First-principles data

At the WC level, ordered Ta0.2Nb0.8N (P-6m2) shows a calculated energy band gap of 0.00 eV.
At the HSE06 level, Na2SeO (P63mc) shows a calculated energy band gap of 0.98 eV.
According to HSE06, MoWS2Se2 (Pm) has a calculated energy band gap of 1.42 eV. In experiments on MoWS2Se2 (alloy, P63/mmc), the optical gap is 1.74 eV (nanostructure, UV-Vis absorbance).
At the PBE level, Li4RbCsCl6 (C2/m) (biaxially strained by +1% in the (001) plane, cell otherwise fixed) shows a calculated energy band gap of 5.12 eV.
According to PBE, Ca2SbF (P4/mmm) has a calculated energy band gap of 0.25 eV.
According to HSE06@PBE, ordered Hf0.5Zr0.5O2 (I41/a) has a calculated energy band gap of 6.32 eV.
At the LDA level, GaBS2 (P-6m2) (biaxially strained by +1.2% in the (0001) plane) shows a calculated energy band gap of 1.11 eV.
At the PBEsol+U level, TiO2 (titanium(IV) oxide) (Fd-3m) shows a calculated energy band gap of 3.61 eV. When TiO2 (anatase, I41/amd) is measured, the band gap is 3.3 eV.